DFT results

[PET-OMat-S (machine-learned potential)] B27 iron monoboride, under biaxial strain of -0.8% in the (001) plane: atomic volume = 7.9 Å³ per atom; vs observed: unstrained FeB (Pnma): volume = 8.23 Å³/atom (300 K, diffraction)
[MACE-MPA-0 (machine-learned potential)] tetragonal Ni4PdCo2Fe (P-4m2): atomic volume = 11.7 Å³ per atom
[PET-OMat-S+D3(BJ) (machine-learned potential)] trigonal molybdenum sulfide selenide (P-3m1), under biaxial strain of +1.6% in the (0001) plane: atomic volume = 19.0 Å³ per atom
[PBE] AlB2-type scandium diboride, external pressure of 3 GPa: atomic volume = 9.9 Å³ per atom; vs observed: ScB2 (P6/mmm) at ambient pressure: volume = 10.08 Å³/atom (diffraction)
[non-SCC DFTB (tight binding)] willemite-II silicon nitride, +1.5% [001] uniaxial strain: atomic volume = 9.5 Å³ per atom; vs observed: unstrained Si3N4 (P63/m): volume = 10.39 Å³/atom (200 K, diffraction)
[PBE] monoclinic Cu9V3Pr2P7 (Pm): atomic volume = 14.3 Å³ per atom
[PET-MAD-S 1.6 (machine-learned potential)] rhombohedral AlGaP2 (R3m): atomic volume = 20.4 Å³ per atom
[PBEsol] InGa2Al2N5 (R3m), +3% uniaxial strain along [1-100]: atomic volume = 12.0 Å³ per atom
[PBEsol] hexagonal titanium monoxide (P-6m2): atomic volume = 9.4 Å³ per atom; vs observed: TiO (Fm-3m): volume = 9.11 Å³/atom (diffraction)
[CHGNet 0.3.0 (machine-learned potential)] YRh2 (Fd-3m), -2.25% biaxial strain in the (001) plane: atomic volume = 17.9 Å³ per atom; vs observed: unstrained YRh2 (Fd-3m): volume = 17.49 Å³/atom (diffraction)
[PBEsol] rhombohedral CdSnTe2 (R-3m): atomic volume = 28.9 Å³ per atom
[vdW-DF-C09] orthorhombic Sn5Cd3S8 (Fmm2): atomic volume = 23.5 Å³ per atom